DFT results

| Formula | Symmetry | Functional | Enthalpy of formation [eV/atom] | lab value |
|---|---|---|---|---|
| Li7PaO6 | P1 | r2SCAN | -2.5 | - |
| CoPdO$_4$ | No. 14 | r2SCAN+U | -0.7 | - |
| ScRh$_3$ | No. 139 | r2SCAN | -0.6 | ScRh3 (Pm-3m): formation enthalpy = -207 kJ/mol, or -0.536 eV per atom (give or take 0.015, by direct synthesis calorimetry) |
| La$_3$Pt$_2$Si$_2$N$_3$ | No. 139 | r2SCAN | -1.4 | - |
| AgSn$_2$GeSe$_4$ | No. 10 | r2SCAN | -0.3 | - |
| Cs$_2$TlCuBr$_4$ | No. 63 | r2SCAN+rVV10 | -1.2 | - |
| K$_2$Ga$_2$O(PO$_4$)$_2$ | No. 2 | r2SCAN | -2.3 | - |
| LiIn$_4$Cl$_5$ | No. 87 | r2SCAN+rVV10 | -1.2 | - |
| La$_9$Bi$_5$O$_5$ | No. 85 | r2SCAN+rVV10 | -2.4 | - |
| Re$_2$PCl$_{13}$ | No. 11 | r2SCAN+rVV10 | -0.9 | - |
| In$_4$ICl$_3$ | No. 65 | r2SCAN+rVV10 | -0.8 | - |
| Rb$_4$CuF$_7$ | No. 12 | r2SCAN | -2.5 | - |